CaNi2P2 (I4/mmm): calculated and measured properties

Lattice constant a
- calculated, r²SCAN: 3.888 Å
- calculated, GGA-PBEsol: 3.865 Å
- lab: 3.916 Å

Lattice constant c
- calculated, GGA-PBEsol: 9.259 Å
- calculated, r²SCAN: 9.315 Å
- lab: 9.363 Å